{"compound": "RbKNaSb", "space_group": "P6_3mc, hexagonal", "method": "r2SCAN", "calculated smallest direct gap [eV]": 0.771}
{"compound": "ScLiSe2", "space_group": "R3m, rhombohedral", "method": "HSE06", "calculated smallest direct gap [eV]": 2.957}
{"compound": "YSeI", "space_group": "Pmmn, orthorhombic", "system": "-3% biaxial strain in (001), no Poisson relaxation", "method": "HSE06+D3", "calculated smallest direct gap [eV]": 2.873, "energy relative to the unstrained cell [meV/atom]": 19.19, "mean in-plane stress, positive in tension [GPa]": -2.971}
{"compound": "TaMnCoAl", "space_group": "F-43m, cubic", "system": "external pressure of 1.5 GPa", "method": "PBEsol", "remark": "doubtful: the gap is so narrow that the bands may be crossed or inverted", "calculated smallest direct gap [eV]": 0.120}
{"compound": "InGa6Sb7", "space_group": "R3m, rhombohedral", "method": "HSE06", "calculated smallest direct gap [eV]": 0.455}
{"compound": "Cs4ZnSb2", "space_group": "R-3m, rhombohedral", "method": "HSE06", "calculated smallest direct gap [eV]": 1.591}
{"compound": "MgCd5Se4Te2", "space_group": "P3m1, trigonal", "method": "PBEsol+D3", "calculated smallest direct gap [eV]": 0.355}
{"compound": "hexagonal GaP", "system": "-2.25% (11-20) biaxial strain", "expt.": "GaP (P63mc): band gap 2.19 eV (nanostructure, film, 10 K, photoluminescence excitation)", "method": "GW (G₀W₀@HSE06)", "calculated smallest direct gap [eV]": 2.309}